{"formula": "Pd2Si", "sg": "Fm-3m", "xc": "vdW-DF3-opt1", "cell volume per atom [A^3/atom]": 15.3, "experimental value": "Pd2Si (P-62m): volume = 13.94 Å³/atom (diffraction)"}
{"formula": "BaCuPS4", "sg": "I-4", "case": "biaxial ε∥ = +4.5%, (001) plane", "xc": "r2SCAN meta-GGA", "cell volume per atom [A^3/atom]": 26.3}
{"formula": "Nb5Pd", "sg": "P4/mmm", "xc": "PET-OMAD-S (machine-learned potential)", "cell volume per atom [A^3/atom]": 17.1}
{"formula": "As4Te5", "sg": "P21/m", "case": "at 1 GPa", "xc": "HSE06+D3", "cell volume per atom [A^3/atom]": 31.1}
{"formula": "Pb4ZnSeTe4", "sg": "R3m", "xc": "DFT (PBEsol)", "cell volume per atom [A^3/atom]": 30.3}
{"formula": "SnGeSeTe", "sg": "P21/m", "xc": "rev-vdW-DF2", "cell volume per atom [A^3/atom]": 28.0}
{"formula": "InAlTe2", "sg": "I4/mcm", "xc": "DFT (PBEsol)", "cell volume per atom [A^3/atom]": 28.9}
{"formula": "Sr2ZnF6", "sg": "I4/mmm", "xc": "HSE06 hybrid DFT", "cell volume per atom [A^3/atom]": 14.0}
{"formula": "Cu2HfSSe2", "sg": "C2/m", "case": "-2.4% [010] uniaxial strain", "xc": "r2SCAN meta-GGA", "cell volume per atom [A^3/atom]": 20.0}
{"formula": "Y2CF2", "sg": "P-3m1", "xc": "r2SCAN meta-GGA", "cell volume per atom [A^3/atom]": 14.7}
{"formula": "IrO2", "sg": "Pa-3", "xc": "r2SCAN meta-GGA", "cell volume per atom [A^3/atom]": 9.8, "experimental value": "IrO2 (P42/mnm): volume = 10.68 Å³/atom (diffraction)"}
{"formula": "Hf2IrSi2", "sg": "C2/m", "xc": "r2SCAN meta-GGA", "cell volume per atom [A^3/atom]": 16.4}
{"formula": "DyAgCu4", "sg": "F-43m", "case": "-1% biaxial strain in the (111) plane", "xc": "DFT (PBEsol)", "cell volume per atom [A^3/atom]": 14.3}
{"formula": "TiGeO4", "sg": "I-4", "case": "biaxial ε∥ = +0.75%, (001) plane", "xc": "r2SCAN meta-GGA", "cell volume per atom [A^3/atom]": 20.7}
{"formula": "Mn6Te5S", "sg": "R32", "xc": "DFT (PBEsol)", "remark": "not the ground state", "cell volume per atom [A^3/atom]": 19.6}
{"formula": "W5Cr4", "sg": "I4/mmm", "xc": "SevenNet-0 (machine-learned potential)", "cell volume per atom [A^3/atom]": 14.4}
{"formula": "ZrNi2Si2", "sg": "I4/mmm", "case": "biaxial ε∥ = +1%, (001) plane", "xc": "DFT (PBEsol)", "cell volume per atom [A^3/atom]": 13.5, "experimental value": "unstrained ZrNi2Si2 (I4/mmm): volume = 13.61 Å³/atom (diffraction)"}
{"formula": "B1 yttrium mononitride", "xc": "DFT-LDA", "cell volume per atom [A^3/atom]": 13.9, "experimental value": "volume = 14.50 Å³/atom (diffraction)"}
{"formula": "carbon", "sg": "Fd-3m", "xc": "PET-OMAD-S (machine-learned potential)", "cell volume per atom [A^3/atom]": 5.6, "experimental value": "volume = 5.67 Å³/atom (313 K, diffraction)"}
{"formula": "MgHgZn2TeSe3", "sg": "P1", "xc": "PET-OMAD-S+D3(BJ) (machine-learned potential)", "cell volume per atom [A^3/atom]": 25.3}
{"formula": "ScBr2I", "sg": "C2/m", "case": "biaxial ε∥ = -2.4%, (001) plane", "xc": "rev-vdW-DF2", "cell volume per atom [A^3/atom]": 31.8}
{"formula": "NaSrSb", "sg": "P63/mmc", "case": "+1% [1-100] uniaxial strain", "xc": "HSE06 hybrid DFT", "cell volume per atom [A^3/atom]": 31.9}
{"formula": "L12 VPd3", "case": "biaxial ε∥ = -0.5%, (001) plane", "xc": "MEAM (force field)", "cell volume per atom [A^3/atom]": 14.4, "experimental value": "unstrained VPd3 (I4/mmm): volume = 14.34 Å³/atom (diffraction)"}
{"formula": "germanium(IV) sulfide", "sg": "P21/c", "xc": "DFT (PBEsol)", "cell volume per atom [A^3/atom]": 23.5, "experimental value": "GeS2 (I-42d): volume = 22.88 Å³/atom (diffraction)"}
{"formula": "FeIr4Si2", "sg": "R-3m", "xc": "TPSS", "cell volume per atom [A^3/atom]": 14.0}
{"formula": "NbW4", "sg": "I4/m", "xc": "DFT (PBEsol)", "cell volume per atom [A^3/atom]": 16.0}
{"formula": "SrIrNi", "sg": "Imma", "case": "+0.8% [100] uniaxial strain", "xc": "r2SCAN meta-GGA", "cell volume per atom [A^3/atom]": 17.8}
{"formula": "LiCaLuF6", "sg": "P3", "case": "+1.6% [1-100] uniaxial strain", "xc": "DFT (PBEsol)", "cell volume per atom [A^3/atom]": 11.2}
{"formula": "Sn6SSeTe4", "sg": "Cm", "xc": "DFT (PBEsol)", "cell volume per atom [A^3/atom]": 29.1}
{"formula": "Co7Ni2Cu", "sg": "P3m1", "case": "-2.4% [0001] uniaxial strain", "xc": "DFT (PBEsol)", "cell volume per atom [A^3/atom]": 10.3}
{"formula": "SiGe4C3", "sg": "I-42m", "case": "biaxial ε∥ = +3%, (100) plane", "xc": "HSE06 hybrid DFT", "cell volume per atom [A^3/atom]": 14.5}
{"formula": "IrNi3Ru6Al2", "sg": "P3m1", "xc": "DFT (PBEsol)", "cell volume per atom [A^3/atom]": 12.9}